First-principles data

Within PBE+D3(BJ), Sn$_{4}$GeS$_{5}$Se$_{5}$ (space group P3m1, no. 156) (-2% [11$\bar{2}$0] uniaxial strain) is found to have a volume per atom of 23.2 A^3/atom. Cs3Sb (space group P63/mmc) was studied in r²SCAN, where its volume per atom equals 56.3 A^3/atom. Within PBE, TiTa2IrCo8 (space group Cm) is found to have a volume per atom of 12.2 A^3/atom. RuCo$_{3}$NiSi$_{10}$ (space group Cm, no. 8) (under 12 GPa pressure) was studied in MACE-MPA-0 (machine-learned potential), where its volume per atom equals 12.7 A^3/atom. ordered Ta$_{0.5}$Nb$_{0.5}$N (space group Imm2, no. 44) was studied in PBEsol, where its volume per atom equals 10.7 A^3/atom. Ag$_{3}$CuIn$_{8}$ (space group C222, no. 21) was studied in RPBE, where its volume per atom equals 23.9 A^3/atom. Within r²SCAN, strontium iodide (space group Fm$\bar{3}$m, no. 225) (biaxial ε$_{∥}$ = +3%, (001) plane) is found to have a volume per atom of 45.6 A^3/atom. When unstrained SrI2 (Pbca) is measured, the volume is 41.45 Å³/atom (diffraction). Within GFN1-xTB (tight binding), 2H-tungsten diselenide (biaxial ε$_{∥}$ = -1%, (0001) plane) is found to have a volume per atom of 18.5 A^3/atom. Experimentally, unstrained WSe2 (P63/mmc) has a volume of 20.26 Å³/atom (diffraction). Within PET-OMat-S (machine-learned potential), ZrWTe8 (space group P422) (+0.8% uniaxial strain along [110]) is found to have a volume per atom of 30.5 A^3/atom. hexagonal close-packed magnesium was studied in PBE, where its volume per atom equals 22.8 A^3/atom. In experiments on it, the volume is 23.79 Å³/atom (diffraction). Within PET-OMat-S (machine-learned potential), rock-salt lead selenide (space group Fm$\bar{3}$m, no. 225) (biaxial ε$_{∥}$ = -1.6%, (001) plane) is found to have a volume per atom of 29.2 A^3/atom. Measurements on unstrained PbSe (Fm-3m) find a volume of 28.71 Å³/atom (diffraction). Ti$_{4}$Ru$_{5}$Ni (space group P4/mmm, no. 123) (biaxial ε$_{∥}$ = -0.5%, (110) plane) was studied in PET-OMat-S (machine-learned potential), where its volume per atom equals 14.1 A^3/atom.